Computed values

According to HSE06, Sc2InN3 (I4/mmm) (+2.25% (001) biaxial strain) has a calculated smallest direct gap of 1.691 eV.
According to GW (G0W0@PBE), NaCl-type CsF has a calculated smallest direct gap of 8.532 eV.
According to BLYP, BaCu2HfSe4 (I222) has a calculated smallest direct gap of 1.542 eV.
At the PBEsol level, CuHg2ScSe4 (I-4) (in the CuHg2AlSe4 lattice) shows a calculated smallest direct gap of 0.794 eV.
At the HSE06 level, AlO (Imm2) (in the GaO lattice) shows a calculated smallest direct gap of 3.712 eV.
At the DD-r2SCANH level, Na2TaSBr5 (I4mm) shows a calculated smallest direct gap of 3.871 eV.
At the DD-PBE0 level, Sr2GeS4 (P2_1/m) shows a calculated smallest direct gap of 4.031 eV.
At the HSE06 level, In3AlAs2Sb2 (Cmm2) shows a calculated smallest direct gap of 0.528 eV.
At the HLE17 level, B4PAs2Sb (R3m) (+0.5% (11-20) biaxial strain) shows a calculated smallest direct gap of 1.859 eV.
According to revTPSS, Ta2O5 (Cmmm) (initial space group Cmmm) has a calculated smallest direct gap of 2.872 eV. In experiments on Ta2O5 (Amm2), the band gap is 4.0 eV (powder, diffuse reflectance).
According to r2SCANh, Ca2AgAlTe4 (I-42m) has a calculated smallest direct gap of 2.723 eV.
At the PBEsol level, In2Si2O7 (C2/m) (uniaxial strain ∥ [001]: -1%) shows a calculated smallest direct gap of 2.867 eV.
At the HSE06 level, Sc2AlF9 (P-3m1) (-0.8% (0001) biaxial strain) shows a calculated smallest direct gap of 9.021 eV, an elastic strain energy of 0.850 meV/atom and a ⟨σ∥⟩ (tension positive) of -0.975 GPa.
According to HSE12s, SnPt4S3Se7 (P3m1) has a calculated smallest direct gap of 1.153 eV.
According to DD-PBE0, ZnAl2O4 spinel ((001) biaxial strain, ε∥ = -1.5%, ε⊥ = 0) has a calculated smallest direct gap of 7.431 eV.
According to r2SCAN+D4, Ca2CdTeO6 (R3) has a calculated smallest direct gap of 2.923 eV. Experiment gives Ca2CdTeO6 (P21/c) a band gap of 3.9 eV (powder, diffuse reflectance).
According to GW (G0W0@r2SCAN), Zn5SSe3Te (R3m) has a calculated smallest direct gap of 1.632 eV.
According to HSE06, FeC4O4 (Ibam) (in the RuC4O4 lattice) has a calculated smallest direct gap of 2.742 eV.
At the LDA (VWN) level, SrLaPS (R3m) shows a calculated smallest direct gap of 0.990 eV.
According to LAK, AlBN2 (R3m) (at p = 6 GPa) has a calculated smallest direct gap of 5.102 eV.
At the DD-PBE0 level, GaAl3BP5 (R3m) ((0001) biaxial strain, ε∥ = +2%, ε⊥ = 0) shows a calculated smallest direct gap of 1.448 eV.
According to evGW0@PBEsol, CaGeSeO6 (P312) has a calculated smallest direct gap of 5.991 eV.
According to HSE06, ordered Cs1.5Rb0.5Te (P-4m2) (+1.5% (001) biaxial strain) has a calculated smallest direct gap of 2.552 eV, an elastic strain energy of 1.560 meV/atom and a ⟨σ∥⟩ (tension positive) of 0.286 GPa.
According to r2SCAN+rVV10, MoBr6 (R-3) (at p = 2 GPa) has a calculated smallest direct gap of 0.224 eV.
According to rev-vdW-DF2, BaSe3 (Pc) has a calculated smallest direct gap of 0.492 eV. In experiments on BaSe3 (P-421m), the smallest direct gap is 1.7 eV (powder, optical absorption edge).
At the GW (G0W0@r2SCAN) level, MgZn2O3 (I4/mmm) (at 3 GPa) shows a calculated smallest direct gap of 4.803 eV. Experimentally, MgZn2O3 (alloy, P63mc) has a band gap of 3.99 eV (film, optical transmission).
According to PBEsol, ordered Cd0.4Zn0.6O (Imm2) (remark: doubtful: the gap is so narrow that the bands may be crossed or inverted) has a calculated smallest direct gap of 0.025 eV. Experiment gives Cd0.4Zn0.6O (alloy, wurtzite, P63mc) an optical gap of 2.95 eV (direct, electrodeposited polycrystalline film, optical transmission).
According to HSE06, half-Heusler ZrPdSn ((111) biaxial strain, ε∥ = +2%, ε⊥ = 0) has a calculated smallest direct gap of 1.375 eV, an elastic strain energy of 15.22 meV/atom and a ⟨σ∥⟩ (tension positive) of 5.626 GPa.
At the PBEsol level, Cd3PI3 (Pm) shows a calculated smallest direct gap of 1.345 eV.
According to r2SCANh, AgZn2InO4 (I-42m) (-2% uniaxial strain along [110]) has a calculated smallest direct gap of 0.874 eV, an elastic strain energy of 1.377 meV/atom and a uniaxial tensile stress (negative in compression) of -1.619 GPa.
According to r2SCAN50, InGa5As3Sb3 (P3m1) (+2.4% (0001) biaxial strain) has a calculated smallest direct gap of 2.204 eV, an elastic strain energy of 14.92 meV/atom and a ⟨σ∥⟩ (tension positive) of 3.684 GPa.
At the EV93 level, PdSO4 (C2/c) shows a calculated smallest direct gap of 1.285 eV.